First-principles data

Formula; Symmetry; Case; experiment; Theory; Remark; Result
Sr3Hf3HO8; I4/mcm, no. 140; intermediate defect pair; -; LDA; doubtful: it includes the strain energy of another functional's geometry; energy of the pair relative to the two isolated defects -0.536 eV
Na2BSO4F3; P-1, no. 2; nitrogen substitutional on oxygen (site 2 of 4), 4.17% N substitution; -; HSE06; -; "calculated max. energy gap near E_F 3.684 eV; calculated occupied-unoccupied gap 3.152 eV; net spin magnetization integrated over the cell 1 μB; largest local spin magnetic moment μ_spin 0.527 μB"
SC16 GaAs; -; -; -; r2SCANh; -; calculated occupied-unoccupied gap 0.185 eV
Ti3Ta2Ru4Co; P4mm, no. 99; (110) surface, 4.3 Å thick; -; LDA; -; work function φ 4.18 eV
Cs2LaLuS4; P-3m1; Hf substituting for La, 1 in 4; -; r2SCAN+rVV10; doubtful; "net spin magnetization integrated over the cell 0.333 μB; largest local spin magnetic moment μ_spin 0.059 μB"
rhombohedral Al4C3; R-3m, no. 166; bromine substitutional on carbon (5-fold site), substituted fraction x = 1/27; undoped Al4C3 (R-3m): band gap 2.3 eV (single crystal, optical absorption); HSE06; -; "calculated max. energy gap near E_F 2.222 eV; calculated occupied-unoccupied gap 0.000 eV"
Ni4CuSn; C2/m; -; -; MACE-MPA-0 (machine-learned potential); -; atomic volume 12.4 Å³ per atom
hexagonal ZrO; P-62m, no. 189; indium substitutional on zirconium (6-fold site), substituted fraction x = 1/18; -; r2SCAN; -; density of electronic states g(E) within roughly 0.4 eV on either side of the Fermi level 0.180 states/eV per atom
Cu2CrSiSe4; Fmm2, no. 42; -; -; r2SCAN; -; atomic volume 21.5 Å³ per atom
Sr4Hf3TiO12; P-1, no. 2; neutral oxygen monovacancy (site 1 of 6), 40-atom supercell, elemental reference states; -; r2SCAN; doubtful; defect formation energy 7.02 eV
Ti5In4Al; P4/mmm; (101) surface, 8.7 Å film; -; SevenNet-l3i5 (machine-learned potential); -; surface formation energy 1.22 J/m²
Sc2PAs; R-3m, no. 166; neutral phosphorus monovacancy, 28-atom supercell, elemental reference states; -; PET-OMAD-S (machine-learned potential); -; defect formation energy 3.34 eV